When Cu3Au-type Ir$_3$Nb (pressurized to 7.5 GPa) is calculated with DFT-PBEsol, the c$_{44}$ is 289.6 GPa, the Poisson's ratio (Voigt–Reuss–Hill average) is 0.243, the aggregate compressional wave velocity V$_P$ is 5.992 km s⁻¹, the transverse acoustic velocity v$_T$ in polycrystalline form is 3.491 km s⁻¹ and the Debye temperature from elastic wave velocities is 475.0 K. We ran PET-OMAD-S (machine-learned potential) on AgInCuSn [Pm] and found that its K$_0$ is 68 GPa. We ran HSE06@PBE on the cadmium zinc sulfide Cd$_3$ZnS$_4$ [Pm] (in the unit cell of Cd$_3$ZnSe$_4$) and found that its theoretical E$_g$ is 1.83 eV. We ran DFT-PBEsol on InBNSb [P3m1] and found that its c$_{33}$ is 228.5 GPa, its c$_{44}$ is 28.81 GPa, its Poisson's ratio (Voigt–Reuss–Hill average) is 0.297, its aggregate compressional wave velocity V$_P$ is 4.982 km s⁻¹, its transverse acoustic velocity v$_T$ in polycrystalline form is 2.679 km s⁻¹ and its Debye temperature from elastic wave velocities is 345.3 K. When PdCo2Si6 [P-3m1] is calculated with DFT-PBEsol, the density of states N(E) averaged over approximately E$_F$ ± 0.2 eV is 0.259 states/eV per atom. Measurements on LaAlO3 (Pm-3m) find a volume of 11.08 Å³/atom (diffraction). When the lanthanum aluminum oxide LaAlO$_3$ [I4/mcm] is calculated with SevenNet-0+D3(BJ) (machine-learned potential), the volume is 10.9 A^3/atom. When AlGa$_7$P$_3$As$_5$ [Cm] is calculated with DFT-PBE, the theoretical smallest direct gap is 0.743 eV. When the yttrium gallium aluminum nitride YGaAl$_2$N$_4$ [P3m1] is calculated with DFT-HSE06, the theoretical smallest direct gap is 3.520 eV. We ran DFT-PBEsol on Cd2SeTe [R-3m] (+2.4% biaxial strain in the (0001) plane) and found that its a-axis lattice constant is 4.188 Å, its c lattice constant is 19.91 Å, its ρ is 7.107 g/cm3, its avg. NN distance r$_{NN}$ is 2.902 Å, its shortest Te–neighbor distance in the first coordination shell is 2.997 Å and its longest Te bond length in the first coordination shell is 2.997 Å. We ran rev-vdW-DF2 on Pb$_4$SSe$_2$Te [Pm] and found that its average electron effective mass is 0.37 mₑ. We ran DFT-PBE on Ruddlesden-Popper Sr2ZrO4 [I4/mmm] (+2.4% biaxial strain in the (001) plane) and found that its hole effective mass (harmonic mean over directions) is 1.575 mₑ, its E$_{strain}$ is 12.09 meV/atom and its average in-plane stress (tensile positive) is 5.015 GPa. We ran PET-OMat-S (machine-learned potential) on CdZnSeTe [P3m1] (+1% biaxial strain in the (0001) plane, other dimensions held) and found that its min. optical phonon freq. at Γ (imag. as negative) is 36.63 cm^-1. We ran DFT-PBE on the nickel nitride Ni$_4$N [P$\bar{4}$3m] and found that its density of states N(E) averaged over approximately E$_F$ ± 0.2 eV is 0.931 states/eV per atom. We ran PET-OMAD-S (machine-learned potential) on Ti$_4$S$_7$Se [R3m] and found that its min. optical phonon freq. at Γ (imag. as negative) is 97.07 cm^-1. We ran DFT-PBEsol on the lithium vanadium fluoride LiVF$_3$ [R$\bar{3}$] (+1% equibiaxial strain in (0001)) (remark: doubtful) and found that its average electron effective mass is 4.68 mₑ. We ran DFT-PBE on Ga$_2$CS [R3m] and found that its volume is 16.6 A^3/atom. We ran PET-OMat-S (machine-learned potential) on a two-dimensional (2D) nanosheet of WNbTe4 (+3% biaxial strain in its plane) (remark: without LO-TO splitting) and found that its maximum zone-center phonon frequency (no LO-TO splitting) is 245 cm^-1. When the indium gallium nitride InGa$_2$N$_3$ [Cm] ([010] axis strained uniaxially by -2%) is calculated with GFN1-xTB (tight binding), the E$_{strain}$ is 2.108 meV/atom and the uniaxial stress (+ tensile, − compressive) is -2.444 GPa. We ran r²SCAN+rVV10 on TeTiO$_4$ [Cmmm] (remark: doubtful: it includes the strain energy of another functional's geometry) and found that its ΔH$_f$ is -2.09 eV atom⁻¹. We ran DFT (LDA) on the palladium molybdenum telluride PdMoTe$_4$ [P$\bar{3}$m1] (pressurized to 1 GPa) and found that its density of states N(E) averaged over approximately E$_F$ ± 0.2 eV is 0.622 states/eV per atom. We ran HSEsol on the tungsten molybdenum oxide WMo$_3$O$_{12}$ [Pm] and found that its theoretical smallest direct gap is 3.567 eV. When the tin cadmium sulfide SnCdS$_2$ [P4mm] (pressurized to 1.5 GPa) is calculated with DFT-PBEsol, the Fermi-surface average of v$_F$ is 4.010 10⁵ m/s. When tetragonal MoOsK2O6 [P4/mmm, no. 123] is calculated with DFT-r2SCAN, the volume is 11.9 A^3/atom. When SnGe [R-3m] (+3% biaxial strain in the (0001) plane) is calculated with DFT (LDA), the volume is 29.4 A^3/atom. When the silver vanadium niobium oxide Ag$_2$VNbO$_6$ [Fm$\bar{3}$m] is calculated with DFT-PBEsol, the ρ is 6.666 g/cm3, the avg. NN distance r$_{NN}$ is 2.049 Å, the a-axis lattice constant is 7.685 Å and the average nearest-neighbor distance at the 12-coordinate Ag site is 2.718 Å. When InAlAs2 [P3m1] is calculated with DFT-PBEsol, the c$_{33}$ is 128.2 GPa, the c$_{44}$ is 25.49 GPa, the Poisson's ratio (Voigt–Reuss–Hill average) is 0.288, the Vickers hardness H$_V$ from an empirical formula is 4.712 GPa, the aggregate compressional wave velocity V$_P$ is 4.689 km s⁻¹ and the transverse acoustic velocity v$_T$ in polycrystalline form is 2.561 km s⁻¹. When the hafnium zirconium tin sulfide Hf$_2$ZrSnS$_8$ [I$\bar{4}$2m] is calculated with DFT-r2SCAN, the volume is 20.8 A^3/atom. We ran DFT-r2SCAN on SnSi2Ge3 [Imm2] and found that its theoretical E$_g$ is 0.49 eV. When the scandium indium oxide ScInO$_3$ [C2/m] is calculated with DFT-PBE, the average electron effective mass is 0.41 mₑ. We ran DFT-r2SCAN on the magnesium zinc oxide Mg$_2$ZnO$_3$ [P$\bar{6}$m2] (-1% equibiaxial strain in (0001)) and found that its average electron effective mass is 0.33 mₑ. When the titanium aluminum iodide Ti$_5$AlI$_2$ [I4/mmm] ([001] axis strained uniaxially by -1%) is calculated with DFT (LDA), the volume is 20.6 A^3/atom. We ran PET-OMat-S (machine-learned potential) on a nanosheet of lead tin bromide PbSnBr$_4$ and found that its mean in-plane stiffness (2D Young's modulus) is 14.48 N/m.